Simulation summary

## Nb2RuIrO8 [Cmmm], uniaxial strain ε = +3% along [010]
DFT-PBE results
net magnetization: 0.09 μ_B/atom

## Mg2Co3Pd3C2 [P-4m2]
DFT-PBEsol results
mean atomic volume: 12.1 A^3/atom

## L12 MnPd3
PET-OMat-S (machine-learned potential) results
shear modulus (VRH average): 48.70 GPa
Hill Young's modulus E_H: 130.8 GPa
stiffness matrix element C11: 169.3 GPa
stiffness matrix element C12: 123.8 GPa
stiffness matrix element C44: 80.60 GPa
Poisson's ratio (Voigt–Reuss–Hill average): 0.343

## PbCdGeS4 [I-4]
HSE06@PBE results
calculated electronic band gap: 2.83 eV

## Hf2MoTiO8 [Pm]
hybrid DFT (HSE06) results
remark: not the ground state
calculated electronic band gap: 1.95 eV

## Ti4PdPt3Si4 [P-43m]
DFT-PBEsol results
remark: doubtful
orientationally averaged electronic relative permittivity ε_r,∞: 18.55
long-wavelength index of refraction (isotropic average): 4.307

## Pb2InVO6 [P4/mmm]
DFT-PBEsol results
remark: doubtful: it includes the strain energy of another functional's geometry
ΔH_f: -1.59 eV atom⁻¹

## WMoTeSe3 [P1], -1% uniaxial strain along [001]
optB88-vdW results
harmonic mean of the directional hole effective masses: 1.096 m_0

## Ga3AlN3P [P3m1]
DFT-PBE results
mean atomic volume: 13.7 A^3/atom

## Mo4SSe3Te4 [P3m1], (0001) in-plane biaxial strain of -0.8%
PET-OMat-S+D3(BJ) (machine-learned potential) results
mean atomic volume: 21.3 A^3/atom

## dicopper sulfide (Cu2S) [Pn-3m]
PBE+U results
mean atomic volume: 20.4 A^3/atom
experiment: Cu2S (P43212): volume = 15.02 Å³/atom (diffraction)

## InGa3N4 [Pm], -1% uniaxial strain along [010]
DFT (LDA) results
harmonic mean of the directional hole effective masses: 0.283 m_0

## Ti8Si5Ge3 [C2/m]
DFT-PBE results
calculated electronic band gap: 0.00 eV

## bcc strontium
DFT-PBEsol results
mean atomic volume: 51.2 A^3/atom
experiment: Sr (Fm-3m): volume = 56.32 Å³/atom (diffraction)

## AsP, atomically thin sheet, strained +0.75% along both in-plane axes
rSCAN results
VBM depth below vacuum: 4.85 eV

## Al2InGaO6 [P-6m2], using the Sc2InGaO6 cell parameters
DFT-PBEsol results
harmonic mean of the directional hole effective masses: 1.657 m_0

## CoNiAl2 [P4/mmm], +2.4% biaxial strain in the (100) plane
DFT-PBEsol results
calculated electronic band gap: 0.00 eV

## Hf2ZrGeS8 [P-42m], at a pressure of 5 GPa
DFT (LDA) results
calculated minimum direct energy gap: 0.541 eV

## WMo3N4 [C2/m], uniaxial strain ε = -3% along [010]
DFT (r2SCAN) results
DOS within ~0.2 eV of E_F: 0.443 states/eV per atom
E_strain: 15.95 meV atom⁻¹
tension-positive uniaxial stress: -16.61 GPa

## Zr2V3Pb3Si [P-62m]
DFT-PBE results
mean atomic volume: 19.8 A^3/atom

## MnGeS2 [Pmmm]
hybrid DFT (HSE06) results
net magnetization: 0.00 μ_B/atom

## Hf2GeO6 [P-3m1]
GW (G₀W₀@PBE) results
calculated electronic band gap: 3.40 eV

## CuInGeS4 [I-4]
CHGNet 0.3.0 (machine-learned potential) results
mean atomic volume: 23.0 A^3/atom

## zinc-blende mercury(II) telluride, uniaxial strain ε = +0.8% along [001]
revPBE+D3(BJ) results
mean atomic volume: 35.0 A^3/atom
experiment: unstrained HgTe (F-43m): volume = 34.01 Å³/atom (diffraction)